Calculated properties

Crystal	Symmetry	Case	Functional	Remark	Result	experimental value
trigonal In₂Bi₂Se₅	P3m1, No. 156	-	r²SCAN+rVV10	-	E_form -0.53 eV per atom	-
monoclinic Ti₄YN₆	C2/m, No. 12	(101̄) surface plane	r²SCAN	-	work function φ 2.67 eV	-
Cu2Al2Te3S	C2	(110) surface	r²SCAN+rVV10	from the mean of two faces 0.4 eV apart	CBM depth below vacuum (semi-local functional) 3.70 eV; semi-local DFT ionization potential (IP) 5.11 eV	-
tetragonal zinc aluminum selenide	I4̄, No. 82	-	r²SCANh	-	E_form -1.03 eV per atom	-
triclinic Bi₁₆TiO₄₀S₇	P1, No. 1	(011) surface plane	r²SCAN	-	surface energy 0.49 J/m^2	-
tetragonal In₂GeTe	I4̄2d, No. 122	(110) surface plane	RPBE	relaxed again to a volume 10% larger than its try's	RPBE-calculated hydrogen adsorption energy ΔE_H* 0.33 eV	-
rhombohedral silver chromium diselenide	R3m, No. 160	-	r²SCAN+rVV10	-	E_form -0.57 eV per atom	-
wurtzite zinc monoxide	P6₃mc, No. 186	-	B3LYP	-	volume 12.3 Å3/atom	volume 11.80 Å³/atom (diffraction)
tetragonal Ti₅Si₂Sb	I4/mcm, No. 140	Oᵢ defect	r²SCAN	-	binding energy of a single interstitial O atom 5.31 eV; partial atomic volume of a single added O atom 3.7 Å³; change in total cell magnetisation on addition of one oxygen atom 0.00 μB	-
AlZr₂N MAX phase	-	(101̄1) surface plane	PBEsol	-	work function φ 3.92 eV	-
HfTi15S32	R-3m	-	r²SCANh	-	net magnetization 0.00 μ_B/atom	-
kagome Fe3Sn2	R-3m	(0001) surface	r²SCAN	perhaps lowered by a distortion	surface energy 0.93 J/m^2	-
rhombohedral Ni₁₃Mg₂Ca₃	R3̄m, No. 166	-	r²SCAN	-	volumetric mass density 6.27 g/cm3; E_compound − E_competing phases 0 meV atom⁻¹; cohesive energy Ec 4.03 eV per atom; density of states at the Fermi level 0.68 per eV per atom	-
cubic NiCo₇Si₁₆	Fm3̄m, No. 225	(111) surface plane	r²SCAN	-	r2SCAN molecular adsorption energy of H₂O -0.28 eV	-
LiIrO3	R3c	-	r²SCAN	-	volumetric mass density 8.55 g/cm3; cohesive energy Ec 4.70 eV per atom; density of states at the Fermi level 0.573 per eV per atom	-
orthorhombic GaZnPS	Pmm2, No. 25	-	r²SCAN+rVV10	-	E_form -0.66 eV per atom	-
cubic CrMg₆LiO₈	Fm3̄m, No. 225	-	HSE06	-	volumetric mass density 3.78 g/cm3; E_compound − E_competing phases -4 meV atom⁻¹	-
hexagonal ordered Hf₀.₇₅Zr₀.₂₅N	P6₃/mmc, No. 194	-	r²SCAN	-	volumetric mass density 12.08 g/cm3; E_compound − E_competing phases 30 meV atom⁻¹; cohesive energy Ec 7.41 eV per atom; density of states at the Fermi level 0.21 per eV per atom	-
Ni3Ru2	Cmcm	-	r²SCAN	-	calculated Eg 0.00 eV	-
ScSb15O24	Pm	-	r²SCAN	-	volumetric mass density 5.47 g/cm3; E_compound − E_competing phases 62 meV atom⁻¹; cohesive energy Ec 4.26 eV per atom	-
orthorhombic CoNd₂C	Immm, No. 71	-	r²SCAN	4f moments left out	net magnetization 0.00 μ_B/atom	-
InAl4Sb5	Imm2	(010) surface	r²SCAN	-	surface energy 0.57 J/m^2	-
orthorhombic TaAlBr₈	Cmcm, No. 63	-	r²SCAN+rVV10	-	volume 31.8 Å3/atom	-
orthorhombic Mo₇WNb₈O₃₂	Fmm2, No. 42	-	r²SCAN+U	-	volume 11.9 Å3/atom	-